Computed values

Compound	Symmetry	System	Theory	Remark	Calculated E$_{gap}$ [eV]	observed
As$_{3}$N$_{5}$	C2/c	at a pressure of 5 GPa	HSE06 hybrid DFT	-	3.79	-
Ta5C3Sb2	R-3m	-	vdW-DF3-opt1	-	0.00	-
CsBaP	F-43m	-	RS-DDH	-	1.58	-
MgAg2SiS2TeSe	Cc	-	r2SCAN meta-GGA	-	0.62	-
Ga$_{5}$Al$_{3}$AsSb$_{7}$	Pmm2	-	vdW-DF2	doubtful: the gap is so narrow that the bands may be crossed or inverted	0.11	-
Ba2Ag4CuGe3	P-4m2	+1.5% biaxial strain in the (001) plane	mBEEF	-	0.00	-
Ir$_{2}$NiCuAl$_{6}$	Amm2	-	HSE06 hybrid DFT	-	0.00	-
Ca$_{2}$Sn$_{4}$BiSb$_{3}$	Pm	at a pressure of 8 GPa	MGGAC	-	0.00	-
ScOs2	Fd-3m	on the lattice of NpOs2	HSE06 hybrid DFT	-	0.00	unstrained ScOs2 (P63/mmc): band gap = 0 eV (a metal, no gap)
MgCdPb$_{2}$O$_{4}$	Pmm2	fixed MgCdSn$_{2}$O$_{4}$ cell	sX-LDA	-	1.30	-
Fe$_{5}$Ga	C2/m	treated as non-magnetic	HSEsol	-	0.00	-
CaWSe$_{4}$	I4$_{1}$/a	-	LMBJ	-	0.83	-
1T''-niobium ditelluride	-	+0.75% [010] uniaxial strain	TASK	-	0.00	unstrained NbTe2 (C2/m): band gap = 0 eV (a metal, no gap)
Ba3SrTa2O9	P63/m	+1.6% biaxial strain in the (0001) plane	DFT (PBEsol)	-	4.01	-
B20 cobalt monogermanide	-	under biaxial strain of +1.5% in the (111) plane	HSE06 hybrid DFT	-	0.00	unstrained CoGe (P213): band gap = 0 eV (metallic, no gap)
ilmenite-type cadmium metastannate	-	-	DD-RSH-CAM	-	4.02	band gap = 3.07 eV (ilmenite)
Ba$_{3}$Sr$_{5}$Ti$_{8}$O$_{24}$	P4/mmm	under biaxial strain of +3% in the (110) plane	r2SCAN meta-GGA	-	2.18	-
CuCd$_{2}$ScTe$_{4}$	Ama2	-	B3PW91	-	2.14	-
LuTaSe$_{4}$	P2/c	at a pressure of 1 GPa	AM05	-	0.45	-
NiCu$_{6}$	C2/m	-0.75% [010] uniaxial strain	HSE12	-	0.00	-
PtCu$_{3}$	P4/nmm	under biaxial strain of -2.4% in the (001) plane	DFT-LDA	-	0.00	unstrained PtCu3 (disordered fcc (A1), Fm-3m): band gap = 0 eV (metallic, no gap)
InSc2Al4N7	R3m	-	WC	-	1.66	-
MnFe$_{5}$Ga$_{4}$	P4/mmm	+3.38% [100]/[001] shear strain	DFT-LDA	-	0.00	-
Cd$_{4}$ScAlO$_{7}$	P6$_{3}$/mmc	-	DFT-LDA	-	0.32	-
MgLi$_{2}$SnS$_{4}$	I$\bar{4}$2m	-	DD-r²SCANH	-	4.13	-
CdSn2Se3	I4/mmm	-	r2SCAN meta-GGA	-	0.00	-
Sr$_{2}$Cu$_{3}$O$_{5}$	Cmmm	under biaxial strain of +2% in the (010) plane	HSE06 hybrid DFT	-	0.00	-
Y$_{4}$Ag$_{3}$In	P4/mmm	-	r2SCAN meta-GGA	-	0.00	-
Si$_{4}$CSn$_{3}$	Pmm2	under biaxial strain of +1% in the (001) plane	HSE06 hybrid DFT	-	0.00	-
Ag$_{5}$Au$_{2}$	C2/m	under biaxial strain of +2% in the (100) plane	r2SCAN meta-GGA	-	0.00	-
TaNb$_{3}$W$_{2}$Mo$_{6}$	Immm	at a pressure of 3 GPa	DFT (PBEsol)	-	0.00	-
Sn8S4SeTe3	C2/m	-2% uniaxial strain along [001]	HSE06 hybrid DFT	-	0.00	-